{"compound": "Co2NiSi6", "space_group": "P-3m1", "system": "(10-10) surface, 9.8 Å film", "method": "DFT (PBE)", "electronic density of states near the Fermi level (within about 0.2 eV) [states/eV per atom]": 0.378}
{"compound": "bcc Nb", "system": "(001) facet, 16.5 Å thin film", "method": "revPBE", "electronic density of states near the Fermi level (within about 0.2 eV) [states/eV per atom]": 1.302}
{"compound": "Co-Ru-Al compound CoRuAl₂", "space_group": "P4/mmm", "system": "(110) facet, 8.2 Å thin film", "method": "DFT (PBEsol)", "electronic density of states near the Fermi level (within about 0.2 eV) [states/eV per atom]": 0.951}
{"compound": "1T-TaS₂", "space_group": "P3̄m1", "method": "r2SCAN+D3(BJ)", "electronic density of states near the Fermi level (within about 0.2 eV) [states/eV per atom]": 0.510, "avg. Fermi velocity v_F [10⁵ m/s]": 5.255}
{"compound": "Ca-Pt-Ga compound CaPtGa", "space_group": "Pnma", "system": "(010) facet, 8.8 Å thin film", "method": "r2SCAN+SOC", "electronic density of states near the Fermi level (within about 0.2 eV) [states/eV per atom]": 0.531}
{"compound": "Nb₂CO", "space_group": "P6̄m2", "system": "(112̄0) facet, 6.0 Å thin film", "method": "DFT (PBE)", "electronic density of states near the Fermi level (within about 0.2 eV) [states/eV per atom]": 0.726}
{"compound": "SnSTe", "space_group": "P3m1", "system": "free-standing 2D crystal, N = 4 layers", "method": "r2SCAN+D3(BJ)", "electronic density of states near the Fermi level (within about 0.2 eV) [states/eV per atom]": 0.262}
{"compound": "MoGeSi", "space_group": "C2/m", "system": "(110) facet, 9.0 Å thin film", "method": "DFT (r2SCAN)", "electronic density of states near the Fermi level (within about 0.2 eV) [states/eV per atom]": 0.486}
{"compound": "MnPtSb", "space_group": "F-43m", "experiment": "ordered moment 4.02 μB (for Mn, XMCD sum rules)", "method": "BLYP", "electronic density of states near the Fermi level (within about 0.2 eV) [states/eV per atom]": 0.284, "avg. Fermi velocity v_F [10⁵ m/s]": 7.316, "spin polarization around the Fermi energy [%]": 72.04, "highest spin magnetic moment among all atomic sites [Bohr magnetons]": 3.882}
{"compound": "zirconium silicide Zr₃Si₂", "system": "(100)-cut slab, thickness ≈ 11 Å", "method": "DFT (PBEsol)", "electronic density of states near the Fermi level (within about 0.2 eV) [states/eV per atom]": 1.000}
{"compound": "PtPdGeSi", "space_group": "Pmn2₁", "system": "(100) facet, 7.1 Å thin film", "method": "DFT (PBEsol)", "electronic density of states near the Fermi level (within about 0.2 eV) [states/eV per atom]": 0.394}
{"compound": "iron nickel boride FeNiB₂", "space_group": "Pmc2₁", "system": "(010) facet, 3.9 Å thin film", "method": "DFT-LDA", "remark": "doubtful", "electronic density of states near the Fermi level (within about 0.2 eV) [states/eV per atom]": 1.129}
{"compound": "Pd₂GeSi", "space_group": "Pmn2₁", "system": "(100) facet, 3.5 Å thin film", "method": "DFT (PBEsol)", "electronic density of states near the Fermi level (within about 0.2 eV) [states/eV per atom]": 0.422}
{"compound": "Fe-Co-Ni compound Fe₂CoNi", "space_group": "P4/mmm", "system": "(110) facet, 8.2 Å thin film", "method": "DFT (PBEsol)", "electronic density of states near the Fermi level (within about 0.2 eV) [states/eV per atom]": 0.812, "spin polarization around the Fermi energy [%]": -62.58, "highest spin magnetic moment among all atomic sites [Bohr magnetons]": 2.932}
{"compound": "Au", "space_group": "Fm-3m", "system": "(001) surface, 22.4 Å film", "method": "DFT (PBE)", "electronic density of states near the Fermi level (within about 0.2 eV) [states/eV per atom]": 0.228}
{"compound": "V-Ru-Fe compound V₂RuFe", "space_group": "P4/mmm", "system": "(110) facet, 4.1 Å thin film", "method": "DFT (PBE)", "remark": "doubtful", "electronic density of states near the Fermi level (within about 0.2 eV) [states/eV per atom]": 0.831}